Computed values

Task: estimate the HSE06@PBE result for calcium dicarbide-II.
Answer: computed electronic band gap 3.14 eV

Q: What does RPBE+D3 give for tetragonal silicon(IV) sulfide (No. 137)?
A: The computed electronic band gap is 1.54 eV.

Q: What does PBE give for tetragonal Zr2Au (No. 139)?
A: The computed electronic band gap is 0.00 eV.

Q: What does PBEsol give for NaAg2BiTe4 (Fmm2)?
A: The computed electronic band gap is 0.00 eV.

Task: estimate the PBE0@PBE result for Y2TaNbO8 (P1).
Answer: computed electronic band gap 5.42 eV

Task: estimate the r2SCAN+SOC result for a (100) film of TaWGe2Si2 (about 8 Å thick (on the ordered crystal's own axes), with Sn for the outermost Ge).
Answer: computed electronic band gap 0.00 eV

Task: estimate the PBE0@PBE result for monoclinic NaNCO (No. 8).
Answer: computed electronic band gap 6.58 eV

When LaLuO3 (Pnma) is measured, the optical gap is 5.6 eV (at an unstated temperature, on a single crystal).
Q: What does HSE06 give for the (11-20) surface of LaLuO3 (P3m1) (7.5 Å film)?
A: The computed electronic band gap is 3.92 eV.

Task: estimate the HSE06@PBE result for monoclinic CdZnCl4 (No. 12).
Answer: computed electronic band gap 4.96 eV

Q: What does PBEsol give for ScInO3 (R3c)?
A: The computed electronic band gap is 2.89 eV.

Task: estimate the LDA result for Sn3Sb2As (Immm).
Answer: computed electronic band gap 0.00 eV

Task: estimate the HSE06 result for orthorhombic Al2PSb (No. 25).
Answer: computed electronic band gap 0.86 eV

Q: What does LAK give for the (10-10) surface of Al6SbP2As3 (P31m) (18.1 Å film)?
A: The computed electronic band gap is 2.02 eV.

When bulk BiSbSe2Te (tetradymite solid solution, R-3m) is measured, the band gap is 0.3 eV (77 K, scanning tunneling spectroscopy).
Task: estimate the PBE0@PBE result for a freestanding sheet of monoclinic BiSbSe2Te (No. 12) (2 layers thick).
Answer: computed electronic band gap 1.40 eV

Task: estimate the revPBE result for a (001) surface slab of nickel monoboride (roughly 9 Å in thickness, outermost B sites occupied by P).
Answer: computed electronic band gap 0.00 eV

Task: estimate the PBE result for HfZrTi2O8 (P2).
Answer: computed electronic band gap 3.09 eV

Q: What does HSE06 give for a freestanding sheet of SbVTe4?
A: The computed electronic band gap is 0.00 eV.

In the lab, KO3Cl (P21/m) shows a band gap of 8.0 eV (reflection and photoemission yield spectra).
Q: What does PBEsol give for monoclinic KO3Cl (P21/m)?
A: The computed electronic band gap is 5.39 eV.

Experimentally, bulk CdSe (sphalerite, F-43m) has a band gap of 1.7 eV (300 K, direct).
Task: estimate the HSE06@PBE result for the sphalerite-type cadmium(II) selenide(110) surface (t_film = 8.6 Å).
Answer: computed electronic band gap 2.17 eV

In experiments on GaSe (P63mc), the band gap is 3.5 eV (film, 1 layer, 77 K, scanning tunnelling spectroscopy).
Task: estimate the LDA result for a freestanding sheet of 4H-gallium monoselenide (4 layers thick).
Answer: computed electronic band gap 0.93 eV

Task: estimate the PBEsol result for cubic BaNbO3.
Answer: computed electronic band gap 0.00 eV

Q: What does GW (G0W0 from PBE) give for tetragonal NaLiH2 (No. 123)?
A: The computed electronic band gap is 5.77 eV.

As measured, bulk Sb2S3 (orthorhombic, Pnma) has a band gap of 1.72 eV (298 K, direct).
Task: estimate the HSE06@PBE result for a freestanding sheet of rhombohedral diantimony trisulfide (No. 166) (3 layers thick).
Answer: computed electronic band gap 0.72 eV

Task: estimate the HSE06 result for a (110) surface slab of calcium monotelluride (roughly 9 Å in thickness, outermost Ca sites occupied by Zn) (remark: doubtful: the step to a band edge, which was taken from another method's bands, may not hold here).
Answer: computed electronic band gap 0.81 eV

Task: estimate the PBE+U result for tetragonal scheelite BiVO4 (I41/a).
Answer: computed electronic band gap 2.37 eV

Q: What does HSE06 give for a sheet of PbSb2Te4?
A: The computed electronic band gap is 1.15 eV.

Task: estimate the GLLB-SC result for the phenacite-type trigermanium tetranitride(0001) surface (t_film = 7.7 Å).
Answer: computed electronic band gap 2.27 eV

Q: What does HSE06@PBE give for tetragonal SnPb3O4 (No. 107)?
A: The computed electronic band gap is 1.58 eV.

Task: estimate the PBE result for YSc3InN5 (Imm2).
Answer: computed electronic band gap 0.64 eV

Measurements on NaBiS2 (alloy, Fm-3m) find a band gap of 1.4 eV (nanostructure, optical absorption).
Task: estimate the PBE result for the orthorhombic sodium bismuth disulfide(100) surface (No. 43) (t_film = 9.9 Å).
Answer: computed electronic band gap 0.93 eV

Task: estimate the PBE result for the (100) surface of Ni5Ag2 (C2/m) (15.3 Å film).
Answer: computed electronic band gap 0.00 eV

Task: estimate the r2SCAN result for the (110) surface of thorite (thorium(IV) silicate) (t_film = 7.6 Å).
Answer: computed electronic band gap 4.62 eV